Measurements on Cs3Bi (Fm-3m) find a band gap of 0.55 eV (β). At the HSE level, Cs₃Bi (Fm3̄m) shows a computed Eg of 0.96 eV.
According to r²SCAN, Au₄SnSb₃ (Imm2) has a density ρ of 11.18 g/cm³, a signed distance to the hull of all other phases (positive above) of 39 meV/atom, a cohesive energy (E_coh) of 3.10 eV/atom and an electronic density of states at the Fermi level N(EF) of 0.37 per eV per atom.
At the r²SCAN level, Ca₂WO₅ (C2/c) shows a signed distance to the hull of all other phases (positive above) of 42 meV/atom.
According to r2SCAN+rVV10, Cs₂SrBr₄ (I4/mmm) has a density ρ of 3.61 g/cm³, a signed distance to the hull of all other phases (positive above) of 46 meV/atom and a cohesive energy (E_coh) of 3.53 eV/atom.
According to HSE, NaZn₃ScO₅ (P3m1) has a computed Eg^dir of 3.30 eV, a density ρ of 4.82 g/cm³ and a signed distance to the hull of all other phases (positive above) of 15 meV/atom.
At the rev-vdW-DF2 level, NaCa₃F₆ (R3̄m) shows a formation energy from the elements of -3.62 eV/atom.
At the r2SCAN+rVV10 level, Y3GaBr3 (Pm-3m) shows an atomic volume of 27.4 Å³/atom.
At the r²SCAN level, CuZnSb (F-43m) shows a magnetic moment of 0.00 μB/atom.
At the r²SCAN level, KNa₂B₃O₆ (P1̄) shows a computed Eg^dir of 5.07 eV.
At the r²SCAN level, MgZnGe₂O₆ (R3) shows an electron effective mass of 0.31 m_0.
According to r²SCAN, ZrOsH₆ (F4̄3m) has a magnetic moment of 0.00 μB/atom.
According to r2SCAN+U, Li₂Ni₂TiO₅ (C2/m) has a magnetic moment of 0.00 μB/atom.
Experiment gives LiBiO2 (Ibam) a volume of 14.51 Å³/atom (diffraction). According to r2SCAN+rVV10, LiBiO2 (P21/m) has an atomic volume of 13.9 Å³/atom.
According to GGA-PBE, TaSb₂ (C2/m) has an atomic volume of 23.0 Å³/atom.
At the HSE level, MgZnF₄ (P2₁/c) shows a computed Eg^dir of 7.27 eV.
At the r²SCAN level, LiScO₂ (I4₁/amd) shows a high-frequency dielectric constant of 3.94, a frequency of the lowest-lying optical mode of 149 cm⁻¹, a highest zone-centre phonon wavenumber with the longitudinal-optical (LO) correction of 763 cm⁻¹ and an inverse effective dielectric constant (1/ε∞ − 1/ε_0) of 0.211.